First-principles data

According to r²SCAN, orthorhombic NiSi [Pnma] (-1% isotropic strain within the (100) plane) has a N(E) within ~0.2 eV of E_F of 0.232 states/eV per atom, a total energy per atom referenced to zero strain of 2.315 meV atom⁻¹ and a mean biaxial stress (tension positive) of -3.273 GPa.
According to r²SCAN, In2AlSb3 [C2221] has a V/N of 33.1 Å^3/atom.
According to r²SCAN, Ni3PtAl4 [Pmmm] has a theoretical density of 7.967 g cm⁻³, a mean nearest-neighbour (NN) spacing of 2.495 Å, a unit-cell parameter a of 2.999 Å, a lattice constant b of 4.088 Å, a c-axis lattice parameter of 8.145 Å and an average first-shell bond length around the Ni site of 2.653 Å.
At the PBEsol level, RbLi2As [R-3m] shows an electron effective mass m* of 0.15 mₑ.
At the PBEsol level, TaRuAgNi [Pmmm] shows a N(E) within ~0.2 eV of E_F of 0.222 states/eV per atom, a ⟨v_F⟩ of 3.684 10⁵ m/s, an isotropic shear modulus μ (Hill approximation) of 106.2 GPa, a Hill Young's modulus E_H of 276.7 GPa, a direction-averaged ω_p of 2.699 eV and a bulk resistivity × MFP, directional mean of 36.92 10⁻¹⁶ Ω m².
According to rVV10, HfPt2SSe5 [P3m1] (remark: without LO-TO splitting) has a highest optical phonon frequency at Γ of 294 cm⁻¹.
At the Stillinger-Weber (force field) level, ordered Cd0.25Hg0.25Zn0.5S [P-42m] (shear strain of +5.4% between the [110] and [001] directions) (remark: without LO-TO splitting) shows a highest optical phonon frequency at Γ of 455 cm⁻¹.
According to r²SCAN, ZrNi2As2 [P-3m1] has a N(E) within ~0.2 eV of E_F of 0.618 states/eV per atom, a direction-averaged ω_p of 4.883 eV, an in-plane Drude plasma frequency of 4.806 eV, an intraband plasma frequency ω_p (E ∥ c) of 5.034 eV, a bulk resistivity × MFP, directional mean of 10.59 10⁻¹⁶ Ω m² and a ρλ perpendicular to the c-axis of 10.93 10⁻¹⁶ Ω m².
At the DD-r²SCANH level, ordered Cs0.5Rb0.5F [P4/mmm] shows a calculated E_g of 10.94 eV.
At the PBEsol level, Au3AsTe4 [I-42m] (+1.5% isotropic strain within the (001) plane) shows a N(E) within ~0.2 eV of E_F of 0.448 states/eV per atom, a total energy per atom referenced to zero strain of 1.459 meV atom⁻¹ and a mean biaxial stress (tension positive) of 0.523 GPa.
According to PET-OMat-S (machine-learned potential), MoNi2Al [P4/mmm] has a V/N of 12.5 Å^3/atom.
Experimentally, MgZn2Se3 (alloy, P63mc) has a thermal conductivity of 2.287 W/(m K) (295 K, photopyroelectric calorimetry). According to r²SCAN, MgZn2Se3 [Imm2] has a lowest zone-center optical phonon frequency (negative if imaginary) of 69.16 cm⁻¹, a lattice thermal conductivity at 300 K, averaged over x, y and z of 13.73 W/(m K) and an average lattice thermal conductivity of the isotopically pure crystal at 300 K of 14.38 W/(m K).